First-principles data

crystal & symmetry & case & method & remark & result & measured \\
\hline
MgCo$_3$Al$_2$ & - & (110) slab, thickness ~8 Å, Ga replacing the outermost Al atoms & DFT (r2SCAN) & - & density of states within about 0.2 eV of the Fermi level 0.467 states/eV per atom; spin polarisation near the Fermi level -26.96 %; largest spin moment on one atom 1.762 μB & - \\
trigonal MoRu$_5$Co & P3m1, #156 & - & DFT (PBEsol) & - & lattice constant a 2.689 Å; lattice constant c 29.55 Å & - \\
hexagonal AgZn$_5$ & P-62m, #189 & neutral antisite Zn on the Ag sublattice, supercell of 36 atoms, under zinc-rich conditions & DFT-LDA & doubtful: it includes the strain energy of another functional's geometry & defect formation energy 0.31 eV & - \\
orthorhombic Mg$_2$Ag$_3$In & Cmmm, #65 & Ga substituting for In, 25% Ga substitution & DFT (r2SCAN) & - & density of states within about 0.4 eV of the Fermi level 0.244 states/eV per atom & - \\
tetragonal VCo$_4$Al$_5$ & P4/mmm, #123 & (110) surface plane, 5.9 Å thick film & DFT (r2SCAN) & doubtful & net moment 0.32 μB/atom & - \\
BaHfS3 & R-3c & - & hybrid DFT (HSE06) & doubtful & hole mass (harmonic mean over directions) 0.358 m_e & - \\
monoclinic Sc$_5$S$_2$ & C2/c, #15 & (001) surface plane, 6.2 Å thick film & DFT (PBEsol) & - & density of states within about 0.2 eV of the Fermi level 1.433 states/eV per atom & - \\
monoclinic Sn$_6$SSe$_5$ & C2/m, #12 & (010) surface plane, 18.9 Å thick film & HISS & - & computed band gap 0.00 eV & - \\
tetragonal GeP & - & (110) surface plane, 10.0 Å thick film & hybrid DFT (HSE06) & - & density of states within about 0.2 eV of the Fermi level 0.303 states/eV per atom & - \\
MgZn3O4 & Cmcm & neutral O vacancy (site 2 of 2), 32-atom cell & DFT (r2SCAN) & - & mean outward shift of the defect site's first shell of neighbours -0.140 Å; largest shift of a host atom 0.300 Å & - \\
tetragonal La$_5$AgZn$_4$ & P4/mmm, #123 & (110) surface plane, 10.5 Å thick film & hybrid DFT (HSE06) & doubtful: the cells may differ in a second way, such as a distortion that only some of them made, so their differences needn't come from the stated change & density of states within about 0.2 eV of the Fermi level 0.713 states/eV per atom & - \\
cubic TiPdZnAl & F-43m, #216 & neutral antisite Ti on the Pd sublattice, calculated in a cell of 32 atoms & DFT (r2SCAN) & - & mean outward shift of the defect site's first shell of neighbours 0.029 Å; largest shift of a host atom 0.084 Å & - \\
orthorhombic MgLa$_3$Pt$_2$AuIn$_2$ & Amm2, #38 & (110) surface plane, 8.0 Å thick film & DFT (r2SCAN) & - & mean distance to the nearest neighbour 2.833 Å; distance between the film's outermost nuclei 7.360 Å; shortest distance between two atoms 2.635 Å & - \\
WMo2Ge3Si3 & Cm & neutral Mo vacancy (next to 6 Ge and 4 Si), 27-atom cell & DFT (r2SCAN) & - & mean outward shift of the defect site's first shell of neighbours -0.041 Å; largest shift of a host atom 0.089 Å & - \\
smirnite (Bi$_2$TeO$_5$) & - & - & PBEsol+D3 & - & computed widest gap near the Fermi level 2.233 eV; computed gap between filled and empty levels 2.233 eV & band gap = 3.21 eV \\
tetragonal CaPt$_3$Si & I4mm, #107 & (100) surface plane, 6.0 Å thick film & hybrid DFT (HSE06) & - & computed band gap 0.00 eV & - \\
rhombohedral Fe$_2$Ni$_5$ & R-3m, #166 & (11-20) surface plane, 3.7 Å thick film & DFT (PBEsol) & - & work function 4.47 eV & - \\
NaBC & P63/mmc & Sr substituting for Na, 12.5% Sr & DFT (r2SCAN) & doubtful: the moment doesn't fit the electron count, so bands are partly filled on this k-mesh & net spin moment of the cell 0.787 μB; largest spin moment on one atom 0.094 μB & - \\
orthorhombic LaPdGe$_2$ & Cmcm, #63 & - & DFT (PBEsol) & - & lowest optical phonon at the zone centre (negative if imaginary) 56.97 cm⁻¹ & - \\
monoclinic ordered Ag$_4$Al$_{0.5}$Ga$_{2.5}$ & Pm, #6 & - & BEEF-vdW & - & density of states within about 0.4 eV of the Fermi level 0.296 states/eV per atom & - \\
tetragonal LaPd$_4$Ge$_2$ & P4$_2$/mnm, #136 & (001) surface plane, 9.8 Å thick film & WC & - & density of states within about 0.2 eV of the Fermi level 0.720 states/eV per atom & - \\
hexagonal Hf$_3$Cu$_4$Si$_2$ & P-62m, #189 & (10-10) surface plane, 10.8 Å thick film & r²SCAN+SOC & - & density of states within about 0.2 eV of the Fermi level 0.528 states/eV per atom & - \\
orthorhombic ordered Cd$_{0.75}$Hg$_{0.25}$Se & Pmn2$_1$, #31 & (110) surface plane, 11.3 Å thick film & DFT-LDA & - & ionization energy 5.81 eV & - \\
β-ZnP$_2$ & P2$_1$/c, #14 & Ag substituting for Zn (site 2 of 2), 1 of 16 replaced & hybrid DFT (HSE06) & doubtful & substitution energy 1.60 eV & - \\
tetragonal V$_8$N & P4$_2$/mnm, #136 & - & GAM & - & volume 12.6 Å³/atom & - \\
tetragonal ordered W$_{0.25}$Mo$_{0.75}$ & P4/mmm, #123 & neutral antisite W on the Mo sublattice (next to 4 Mo and 4 W), supercell of 32 atoms, under molybdenum-rich conditions & DFT (PBEsol) & - & defect formation energy 0.04 eV & - \\
trigonal Y$_2$ZrRh$_3$ & P-3m1, #164 & - & PET-OMat-S (machine-learned potential) & without LO-TO splitting & top optical phonon 184 cm-1 & - \\
La6BiSe5 & C2/m & (010) surface, 6.5 Å film & DFT-LDA & - & density of states within about 0.2 eV of the Fermi level 0.561 states/eV per atom & - \\
GdCuO$_2$ & - & (11-20) slab, around 7 Å in thickness, indices relative to the ordered structure's axes, outermost Gd exchanged for La & DFT (r2SCAN) & - & net moment 0.88 μB/atom & - \\
quartz (SiO$_2$) & P3$_2$21, #154 & Nb substituting for Si, 1 of 9 replaced & DFT (r2SCAN) & - & net spin moment of the cell 1 μB & - \\
MoMn$_2$Al & - & (110) slab, thickness ~8 Å, Sn replacing the outermost Al atoms & DFT (r2SCAN) & doubtful & density of states within about 0.2 eV of the Fermi level 0.846 states/eV per atom; spin polarisation near the Fermi level 14.19 %; largest spin moment on one atom 3.001 μB & - \\
cubic Co$_2$FeSi & Fm-3m, #225 & Zn substituting for Co, 1 of 16 replaced & HSEsol & - & density of states within about 0.4 eV of the Fermi level 0.129 states/eV per atom; spin polarisation near the Fermi level 73.59 %; net spin moment of the cell 47 μB; largest spin moment on one atom 3.319 μB & - \\